Sr3O2Se in P-3m1 by MACE-MPA-0+D3(BJ) (machine-learned potential) (remark: without LO-TO splitting) → ω_max(Γ) 361 cm-1
NaCdSb in Pnma, -2.4% biaxial strain in the (100) plane by SevenNet-0 (machine-learned potential) → mean atomic volume 27.6 Å³ per atom
WAl4 in Cm, +1% uniaxial strain along [001], other dimensions held by PBEsol → theoretical E_gap 0.00 eV
Rb4Fe2O5 in C2/c by PBE+U → length of lattice vector a 7.245 Å, lattice parameter b 17.85 Å, cell length c 7.355 Å, cell angle beta (conventional cell) 104.0 deg; vs experiment: a = 7.114, b = 17.5, c = 7.253 Å (single crystal, single-crystal X-ray diffraction, on the paper's own axes)
Sc4InBN6 in P3m1 by PET-OMat-S (machine-learned potential) → ΔHf -1.05 eV atom⁻¹
α-Si3N4 in P31c by vdW-DF-C09 → mean atomic volume 10.7 Å³ per atom; vs experiment: volume 10.49 Å³/atom (diffraction)
SnGeBi4Te8 in C2/m by GLLB-SC → theoretical E_gap 0.81 eV
ordered MnSe0.5Te0.5 in P2/m, +3% uniaxial strain along [001] by r²SCAN → theoretical E_gap 0.67 eV; vs experiment: MnSe0.5Te0.5 (alloy, P63mc): band gap 2.7 eV (film, UV-visible optical transmission)
zinc-blende InP in F-43m, +2.4% biaxial strain in the (001) plane, other dimensions held by PBEsol → average nearest-neighbor distance 2.586 Å, minimum distance from P to its nearest neighbors 2.586 Å, first-shell P bond distance (max.) 2.586 Å
ZrMoN2 in P-6m2, +3% biaxial strain in the (0001) plane, other dimensions held by PBE → density of states N(E) averaged over approximately EF ± 0.2 eV 0.259 states/eV per atom, average Fermi velocity 2.168 10⁵ m/s, strain-induced change in total energy 37.65 meV atom⁻¹, average in-plane stress (tensile positive) 16.69 GPa
Hf3Si3N8 in R3, +1.5% uniaxial strain along [1-100], other dimensions held by LDA → theoretical direct band gap 2.619 eV
RhCuAl2 in C2/m by PET-OMat-S (machine-learned potential) → mean atomic volume 13.9 Å³ per atom
ordered MoS0.5Te1.5 in P3m1, P3m1 order with 14% unlike pairs by rev-vdW-DF2 → length of lattice vector a 3.446 Å, cell length c 13.70 Å, crystallographic density Dx 7.152 g/cm^3, average nearest-neighbor distance 2.634 Å
BaTiO3 in Amm2, -2.4% biaxial strain in the (001) plane by GW (G₀W₀@PBE) → theoretical direct band gap 3.916 eV; vs experiment: unstrained BaTiO3 (tetragonal, P4mm): smallest direct gap 3.13 eV (single crystal, 298 K, from k^2 extrapolation, optical absorption edge)
W2V2Se3Te5 in P3m1, no spin by rev-vdW-DF2 → mean atomic volume 23.2 Å³ per atom
CoNi3O4 in P2/m, +1.5% uniaxial strain along [100] by PBE+U → magnetization M 0.12 μB per atom